Simulation summary

According to PBE+D3(BJ), HgGaSeTe (P-6m2, no. 187) has a calculated density of 6.403 g cm⁻³, a mean nearest-neighbour distance of 2.584 Å, a cell parameter a of 4.288 Å, a unit-cell parameter c of 15.53 Å and a mean Hg-site bond distance (CN = 4) of 2.702 Å.
At the DFT (LDA) level, CdTe (Fm-3m, no. 225) (fixed MnTe cell) shows a DOS within ~0.2 eV of EF of 0.358 states/eV per atom and a Fermi velocity averaged over the Fermi surface of 8.263 10⁵ m/s.
At the SCAN level, NaCl-type LaO shows a mean atomic volume of 16.9 Å3/atom.
At the PBEsol+D3 level, SrMgSe2 (R-3m, no. 166) (under biaxial strain of -1.5% in the (0001) plane) shows an E_strained − E_unstrained of 3.640 meV atom⁻¹ and an average of the two in-plane principal stresses (tension taken as positive) of -1.634 GPa.
At the DFT (LDA) level, TiSiO4 (P2, no. 3) (+3% equibiaxial strain in (010), other strain components zero) (remark: doubtful) shows a directionally averaged hole effective mass (harmonic mean) of 2.278 m₀.
At the MS2 level, NbMoS2Se2 (P-6m2, no. 187) (+3% equibiaxial strain in (0001), other strain components zero) shows a calculated electronic band gap of 0.00 eV.
At the PET-OMat-S (machine-learned potential) level, AuNi4In3 (P-6m2, no. 187) shows a mean atomic volume of 17.5 Å3/atom.
At the DFT-HSE06 level, CuGaO2 (Pna21, no. 33) (under biaxial strain of -1.5% in the (100) plane) shows a calculated electronic band gap of 1.34 eV. Measurements on unstrained CuGaO2 (Pna21) find a band gap of 1.47 eV (powder, diffuse reflectance absorption edge).
At the DFT-PBE level, SnSiO4 (P63mc, no. 186) (remark: doubtful) shows a directionally averaged hole effective mass (harmonic mean) of 2.775 m₀.
According to PBEsol0, Al3NPAs (P3m1, no. 156) has a calculated Eg (direct) of 0.420 eV.
At the GFN1-xTB (tight binding) level, alpha-Si3N4 (under biaxial strain of +1.2% in the (0001) plane) shows an E_strained − E_unstrained of 3.559 meV atom⁻¹ and an average of the two in-plane principal stresses (tension taken as positive) of 4.134 GPa.
At the DFT-PBEsol level, rock-salt MgS (under biaxial strain of +2.25% in the (111) plane) shows a mean atomic volume of 17.9 Å3/atom. In the lab, unstrained MgS (Fm-3m) shows a volume of 17.61 Å³/atom (diffraction).
At the DFT-PBE level, a 2D form of PtSe2 shows a lowest Γ-point phonon frequency excluding acoustic modes (imaginary reported as negative) of 172.3 1/cm.
According to DFT-HSE06, Al4P2AsSb (R3m) has a calculated Eg (direct) of 1.308 eV.
According to DFT-PBE, B2 CsCl (under biaxial strain of -1.5% in the (111) plane) has a low-frequency dielectric constant of 9.8. Experimentally, unstrained CsCl (Pm-3m) has a static permittivity of 7.2 (infrared reflectivity oscillator fit).
According to r²SCAN+SOC, Y2Al5In (I4/mmm) has a DOS within ~0.2 eV of EF of 0.317 states/eV per atom, a modulus of rigidity (Hill average) of 65.00 GPa, an E_VRH of 152.3 GPa, a second-order elastic constant C11 of 167.3 GPa, a second-order elastic constant C12 of 32.18 GPa and a second-order elastic constant C13 of 33.35 GPa.
At the PET-MAD-S 1.6 (machine-learned potential) level, La2GeMoN4 (P-6m2) shows a mean atomic volume of 14.1 Å3/atom.
According to DFT-r2SCAN, ZrTiN2 (R-3m, no. 166) has a DOS within ~0.2 eV of EF of 0.395 states/eV per atom and a Fermi velocity averaged over the Fermi surface of 6.848 10⁵ m/s.
According to DFT-PBEsol, LaGaO3 (C2/m, no. 12) has a calculated density of 5.755 g cm⁻³, a mean nearest-neighbour distance of 2.009 Å, a cell parameter a of 13.23 Å, a cell parameter along the b axis of 3.835 Å, a unit-cell parameter c of 5.840 Å and a conventional unit-cell parameter β of 90.75 °. In experiments on LaGaO3 (perovskite, Pnma), the density is 7.208 g/cm³ (from unit-cell volume).
According to DFT-PBE, V (Im-3m, no. 229) (at 5 GPa) has a DOS within ~0.2 eV of EF of 1.737 states/eV per atom and a Fermi velocity averaged over the Fermi surface of 4.029 10⁵ m/s.
At the DFT-PBE level, rock-salt LaS (Fm-3m) (-1% biaxial strain in the (001) plane) shows a mean atomic volume of 24.9 Å3/atom. Experiment gives unstrained LaS (Fm-3m) a volume of 25.08 Å³/atom (diffraction).
At the DFT-PBE level, SiO2 (C2) (+1% biaxial strain in the (001) plane) shows a mean atomic volume of 17.7 Å3/atom. Experimentally, unstrained SiO2 (P3121) has a volume of 12.58 Å³/atom (diffraction).
According to PBE+D3(BJ), PCl5 (P21/c, no. 14) has a calculated density of 1.984 g cm⁻³, a mean nearest-neighbour distance of 2.077 Å and a mean P-site bond distance (CN = 5) of 2.084 Å. As measured, PCl5 (P4/n) has a density of 2.119 g/cm³ (293 K).
According to DFT-PBE, MgCdZn2O4 (Pm, no. 6) (+3% equibiaxial strain in (100), other strain components zero) has an average electron effective mass of 0.15 m₀.
At the PBE+U level, Na4FeNi2O6 (C2/m) shows a largest on-site spin moment of 2.950 μ_B.
At the DFT-PBE level, Y2Sc3AlN6 (C2/m, no. 12) (remark: doubtful: the gap is so narrow that the bands may be inverted) shows an average electron effective mass of 0.25 m₀.
According to DFT-PBEsol, PbTiO2Te (P4mm) has an average electron effective mass of 0.58 m₀.
According to MACE-MPA-0 (machine-learned potential), InGaAlSb3 (P3m1, no. 156) (+1.2% strain applied along the [11-20] axis) (remark: without LO-TO splitting) has a maximum zone-center phonon frequency (no LO-TO splitting) of 285 1/cm.
At the DFT-PBEsol level, SiGe (Iba2, no. 45) (under biaxial strain of +1.2% in the (001) plane) (remark: doubtful) shows a DOS within ~0.2 eV of EF of 0.144 states/eV per atom.
According to Stillinger-Weber (force field), HgCdSeTe (Pmm2, no. 25) has a lowest Γ-point phonon frequency excluding acoustic modes (imaginary reported as negative) of 71.46 1/cm.
At the DFT-PBEsol level, Ba3ZrTi2O9 (Pmm2, no. 25) (-0.8% strain applied along the [010] axis) shows a longest Ti–X distance (X = first-shell neighbor) of 2.036 Å and a mean strain normal to the load axis of 0.249 %.
At the DFT-PBEsol level, α-CsPbI3 (Pm-3m, no. 221) shows a cell parameter a of 6.262 Å, a calculated density of 4.876 g cm⁻³, a mean nearest-neighbour distance of 3.390 Å, a shortest Pb–neighbor distance in the first coordination shell of 3.131 Å and a longest Pb–X distance (X = first-shell neighbor) of 3.131 Å. When CsPbI3 (Pm-3m) is measured, a = 6.289 Å (cubic perovskite).